First-principles data

[mTASK] monoclinic CsPbRbS4Zn2 [No. 8]: average electron effective mass = 0.49 mₑ
[r2SCAN] hexagonal BPd3 [No. 182]: ρ(300 K) = 11.1 μΩ-cm; vs experiment: BPd3 (Pnma): resistivity = 10 μΩ cm (293 K)
[BLYP] hexagonal MgPdSr [No. 187]: average volume per atom = 28.5 Å³ per atom
[PBEsol] NaLiLaYTe4 [P2/m]: ΔE_f = -1.33 eV per atom
[r2SCAN] tetragonal SbTiZr2 [No. 123]: calculated electronic band gap = 0.00 eV
[RPA@r2SCAN] tetragonal Cr2Tl [No. 139] (remark: doubtful: it includes the strain energy of another functional's geometry): ΔE_f = 0.52 eV per atom
[r2SCAN] VS [Pnma]: softest optical mode frequency at q = 0 (negative if unstable) = 120.2 1/cm
[HSE06+D3(BJ)] monoclinic PtSSe [No. 12], biaxially strained by -1.2% in the (100) plane: calculated E_g (direct) = 1.579 eV, strain energy = 3.944 meV atom⁻¹, direction-averaged in-plane stress σ_ip (positive for tension) = -2.654 GPa
[r2SCAN] rhombohedral ordered K0.5Li0.5SnBr3 [No. 146]: average volume per atom = 35.0 Å³ per atom
[PBEsol] YScIn2N4 [P4mm]: softest optical mode frequency at q = 0 (negative if unstable) = 86.54 1/cm
[PBEsol] HfPtNiZn [F-43m] (remark: without LO-TO splitting): highest Γ-point phonon frequency = 169 1/cm
[r2SCAN] MgRhN [P42/mmc]: near-Fermi-level density of states (DOS, window half-width ≈ 0.4 eV) = 0.350 states/eV per atom
[TM] cubic GeV [No. 198]: ΔE_f = -0.42 eV per atom
[HSEsol] hexagonal C2PSTa4 [No. 187], in the unit cell of V4C2PS: near-Fermi-level density of states (DOS, window half-width ≈ 0.2 eV) = 0.283 states/eV per atom
[r2SCAN] orthorhombic ordered Hf0.75Zr0.25N [No. 65]: ρ(300 K) = 18.6 μΩ-cm
[r2SCAN] ScIn2AlN4 [R-3m], at 2 GPa: volumetric strain = -0.925 %
[r2SCAN] D03 Fe3Ga, under 6 GPa: softest optical mode frequency at q = 0 (negative if unstable) = 194.0 1/cm
[PET-MAD-S 1.6 (machine-learned potential)] TaN [P-62m], at 2 GPa (remark: without LO-TO splitting): highest Γ-point phonon frequency = 724 1/cm
[PBEsol0+SOC] tetragonal Ga4Sb2SnTe [No. 121]: calculated electronic band gap = 1.20 eV
[PBEsol] orthorhombic Cu5W [No. 65]: ΔE_f = 0.32 eV per atom
[r2SCAN] rhombohedral Ag3Mg2Sc2 [No. 166]: e-ph resistivity at 300 K (I ∥ ab) = 33.73 μΩ-cm, phonon-induced electrical resistivity in the c direction at 300 K = 20.76 μΩ-cm, electron-phonon interaction constant lambda = 0.278, electron mean free path at 300 K = 7.392 nm
[PBEsol+D3(BJ)] tetragonal AlCl5Cs2 [No. 123]: average volume per atom = 29.6 Å³ per atom
[r2SCAN] RbInS2 [R-3m]: average electron effective mass = 0.23 mₑ
[r2SCAN] tetragonal ordered Hg0.5Zn0.5Se0.25Te0.75 [No. 115]: softest optical mode frequency at q = 0 (negative if unstable) = 13.09 1/cm
[LDA] trigonal CSe2TaV [No. 156]: ΔE_f = -0.78 eV per atom
[PET-OMat-S (machine-learned potential)] monoclinic ClS2TlZr [No. 11]: average volume per atom = 27.6 Å³ per atom
[WC] HfTiNbZn [P4mm]: ΔE_f = -0.13 eV per atom
[PBEsol] monoclinic HfMgN4Sc2 [No. 10], uniaxially strained by +1% along [100]: average volume per atom = 11.1 Å³ per atom
[vdW-DF-cx] tetragonal AsBa2F2SbZn2 [No. 99]: average volume per atom = 22.0 Å³ per atom
[PBEsol] monoclinic Ga2InNSb2 [No. 8]: average volume per atom = 23.0 Å³ per atom
[PBEsol+DMFT] Hf2Nb2CN [Cmmm]: calculated electronic band gap = 0.00 eV
[PBEsol] tetragonal O3RuSr [No. 140], biaxially strained by +0.5% in the (110) plane: average volume per atom = 12.0 Å³ per atom; vs experiment: unstrained O3RuSr (Pnma): volume = 12.08 Å³/atom (diffraction)